First-principles data

optB88-vdW predicts that a (11-20) slab of trigonal SrZn₂As₂ [P-3m1, #164] (film thickness 6.4 Å) has a theoretical direct band gap of 0.650 eV. HSE06@PBE gives a 2D sheet of monoclinic Bi₂In₂As₃Br₃ [Cm, #8] (1L) a theoretical direct band gap of 1.251 eV. hybrid DFT (HSE06) predicts that trigonal SnSSe [P3m1, #156] has a theoretical direct band gap of 1.791 eV. HSE06@PBE gives a (0001) slab of alpha-Al₂O₃ [R-3c, #167] (film thickness 8.7 Å) a theoretical direct band gap of 6.576 eV. In the lab, bulk Al2O3 (α, R-3c) shows a band gap of 8.8 eV (300 K). HSE06@PBE gives monoclinic Si₂GeN₄ [P2₁/m, #11] a theoretical direct band gap of 5.595 eV. r²SCAN+rVV10 gives a (0 1 0) slab of monoclinic GaAlS₃ [Cc, #9] (film thickness 12.8 Å) a theoretical direct band gap of 2.538 eV. HSE06+D3(BJ) predicts that Bi2O2S [I4/mmm] has a theoretical direct band gap of 2.310 eV. HSE06@PBE predicts that a film with its surfaces parallel to the (001) planes of MgO (ca. 8 Å thick) has a theoretical direct band gap of 5.194 eV. hybrid DFT (HSE06) gives the (110) surface of zinc-blende AlP [F-43m] (7.7 Å film) a theoretical direct band gap of 2.536 eV. In the lab, bulk AlP (zincblende, F-43m) shows a smallest direct gap of 3.62 eV (300 K, excitonic gap, photoluminescence). HSE06@PBE gives tetragonal CdTeMoO₆ [P-42₁m, #113] a theoretical direct band gap of 4.736 eV. Measurements on CdTeMoO6 (P-421m) find a band gap of 3.59 eV (tetragonal). DFT (LDA) predicts that a 2D sheet of rhombohedral Sb₂SSeTe [R3m, #160] (layer count 3) (remark: doubtful: the gap is so narrow that the bands may be crossed or inverted) has a theoretical direct band gap of 0.173 eV. hybrid DFT (HSE06) predicts that a (11-20) slab of rhombohedral Be₃ZnS₂Te₂ [R3m, #160] (film thickness 3.8 Å) has a theoretical direct band gap of 4.141 eV. DFT-PBEsol gives a (11-20) slab of rhombohedral TlYS₂ [R-3m, #166] (film thickness 5.9 Å) a theoretical direct band gap of 1.202 eV. DFT-PBEsol gives a (0 1 0) slab of monoclinic ordered GeS₀.₂Se₀.₄Te₀.₄ [Cm, #8] (film thickness 8.0 Å) a theoretical direct band gap of 0.703 eV. PBE0@PBE predicts that monoclinic ordered Mg₀.₅Zn₀.₅S₀.₂₅Te₀.₇₅ [Cm, #8] has a theoretical direct band gap of 2.648 eV. HSE06@PBE predicts that the (101) surface of CdIn2Se4 [I-42m] (15.9 Å film) has a theoretical direct band gap of 1.596 eV. In the lab, bulk CdIn2Se4 (pseudocubic, P-42m) shows a smallest direct gap of 1.72 eV (300 K, optical). DFT (r2SCAN) gives a (11-20) slab of rhombohedral AgBiPI [R3m, #160] (film thickness 8.1 Å) a theoretical direct band gap of 1.175 eV. MS2 gives a (1 1 0) slab of zinc-blende GaAs (film thickness 4.1 Å) a theoretical direct band gap of 1.911 eV. As measured, bulk GaAs (F-43m) has a band gap of 1.4 eV (300 K). HSE06@PBE predicts that a (11-20) slab of 2H-LiNbS₂ (film thickness 8.4 Å) has a theoretical direct band gap of 0.540 eV. PBE0@PBE predicts that a (0 1 0) slab of orthorhombic YF₃ [Pnma, #62] (film thickness 3.5 Å) has a theoretical direct band gap of 9.865 eV. revTPSS predicts that a (11-20) slab of rhombohedral Sn₃SiGeC₃ [R3m, #160] (film thickness 3.6 Å) (remark: doubtful: the gap is so narrow that the bands may be crossed or inverted) has a theoretical direct band gap of 0.086 eV. rVV10 gives a 2D sheet of 3R-MoSe₂ (layer count 2) a theoretical direct band gap of 1.491 eV. As measured, bulk MoSe2 (2H, P63/mmc) has a smallest direct gap of 1.69 eV (single crystal, 77 K, A exciton series limit, E perpendicular to c, exciton absorption series). revPBE+D3(BJ) gives monoclinic MgSiO₃ [C2/m, #12] a theoretical direct band gap of 4.539 eV. Experimentally, MgSiO3 (enstatite, Pbca) has a band gap of 8.8 eV (300 K, normal-incidence specular reflectance). revPBE gives a (1 0 0) slab of rutile SnO₂ [P4₂/mnm, #136] (film thickness 9.5 Å) a theoretical direct band gap of 1.555 eV. In experiments on bulk SnO2 (rutile, P42/mnm), the band gap is 3.8 eV (powder, UV-vis-NIR diffuse reflectance). HSE06@PBE predicts that a (1 1 0) slab of tetragonal ordered Mg₀.₅Cd₀.₅Te [I-42d, #122] (film thickness 4.6 Å) has a theoretical direct band gap of 3.111 eV. HSE06@PBE gives a (10-10) slab of wurtzite ZnS (film thickness 16.4 Å) a theoretical direct band gap of 3.479 eV. As measured, bulk ZnS (2H, P63mc) has a band gap of 3.91 eV (2 K, gap at Gamma). DFT (LDA) predicts that the (100) surface of CdZn4S5 [I-4m2] (7.8 Å film) has a theoretical direct band gap of 2.152 eV. Experimentally, CdZn4S5 (alloy, F-43m) has a band gap of 3.25 eV (film, 190 nm, optical absorption). DFT-PBEsol predicts that Rb2BrI [P4/mmm] has a theoretical direct band gap of 3.927 eV. HSEsol predicts that a 2D sheet of rhombohedral GeSb₂S₂Te₂ [R3m, #160] (layer count 2) (remark: doubtful: the step to a band edge, which was taken from another method's bands, may not hold here) has a theoretical direct band gap of 0.374 eV. DFT (LDA) predicts that a 2D sheet of orthorhombic InI [Cmcm, #63] (layer count 3) has a theoretical direct band gap of 1.428 eV. PBE0@PBE predicts that a (0 0 1) slab of rock-salt AgCl [Fm-3m, #225] (film thickness 10.9 Å) has a theoretical direct band gap of 4.595 eV. When bulk AgCl (Fm-3m) is measured, the smallest direct gap is 5.15 eV (single crystal, direct transition at zone centre). HSE06@PBE predicts that rhombohedral BiSbSTe₂ [R3m, #160] has a theoretical direct band gap of 0.201 eV.